Calculated properties

Crystal	Symmetry	Theory	Result	expt.
Na2BaGeO4	I-42m	HSE06 hybrid DFT	computed least direct gap 5.35 eV	-
trigonal SnGa3Sr2 (0001) surface	P3m1, No. 156	r2SCAN meta-GGA	surface energy 0.89 J/m2	-
orthorhombic Cu5CsSe3	Pmma, No. 51	HSE06 hybrid DFT	computed least direct gap 0.99 eV	band gap 1.4 eV (optical absorption)
orthorhombic Sc3Se4	Cmmm, No. 65	DFT (PBEsol)	resistivity at 300 K of a square wire 8 nm wide 42.6 μΩ cm	-
Ba4Hf3O10	I4/mmm	a fit to the RPA's screening (on r2SCAN's bands)	inverse range of the screening 1.41 Å⁻¹	-
Hf4MoN4	I4/m	r2SCAN meta-GGA	density 12.96 g/cm³; energy above competing phases 150 meV/atom; cohesive energy 7.15 eV/atom; states at Fermi level 0.14 per eV per atom	-
orthorhombic IrCuO4	Cmmm, No. 65	r2SCAN meta-GGA	density 8.65 g/cm³; energy above competing phases 20 meV/atom; cohesive energy 4.47 eV/atom; states at Fermi level 0.30 per eV per atom	-
orthorhombic MoMg3N4	Pmn21, No. 31	r2SCAN+rVV10	shear modulus 59 GPa; Young's modulus 153 GPa	-
trigonal Ga2NiSe4	P-3m1, No. 164	r2SCAN meta-GGA	largest atomic moment 1.33 μB; magnetisation 0.00 T; lead of parallel spins over the best other order -57 meV per magnetic atom	-
hexagonal YEuSi4N7	P63mc, No. 186	r2SCAN meta-GGA	formation energy -1.46 eV/atom	-
scheelite-type Mo2YLiO8	I-4, No. 82	HSE06 hybrid DFT	computed least direct gap 4.78 eV; computed band gap with spin-orbit coupling 4.78 eV; density 4.71 g/cm³; energy above competing phases 62 meV/atom	Mo2YLiO8 (scheelite, I41/a): density 4.67 g/cm³ (single crystal)
tetragonal Ga3Co2Mn	P4/mmm, No. 123	r2SCAN+DMFT at 600 K with a fixed double counting, paramagnetic, with an assumed rate for phonons	resistivity at 600 K by DMFT 147 μΩ cm; paramagnet's Seebeck coefficient at 600 K by DMFT 0.0 μV/K	-
monoclinic MgAs2	C2/m, No. 12	r2SCAN meta-GGA	density 4.63 g/cm³; energy above competing phases 366 meV/atom; cohesive energy 2.59 eV/atom; states at Fermi level 0.28 per eV per atom	-
cubic BeTe	F-43m, No. 216	r2SCAN meta-GGA	volume 22.6 Å³/atom	-
hexagonal GaInO3	-	PBEsol, with HSE06's band energies	acoustic phonons' share of the electrons' resistance, to the nearest 5% 0.00 %; momentum relaxation time of electrons 50 fs; electron mobility from full matrix elements, along the best axis 380 cm²/(V s); size of the Seebeck coefficient with 10¹⁸ electrons per cm³, by that model 260 μV/K; electrons' density-of-states mass on HSE06's bands 0.24 mₑ; electron mobility in the basal plane, where the crystal is tetragonal, trigonal or hexagonal 380 cm²/(V s)	-
trigonal Zn2Ni2Ge	P-3m1, No. 164	DFT (PBEsol)	bulk modulus 141 GPa	-